DFT results

Formula	Space group	Case	Theory	Remark	Highest optical phonon frequency at Γ [cm^-1]	expt.
B3 zinc oxide	-	-1.5% biaxial strain in the (111) plane	GGA-PBEsol	without LO-TO splitting	404	ZnO (P63mc): highest zone-centre phonon 552 cm⁻¹ (the silent B1 mode, at 10 K, by inelastic neutron scattering, on a single crystal)
SnSi9	R3m	-	MACE-MPA-0 (machine-learned potential)	without LO-TO splitting	422	-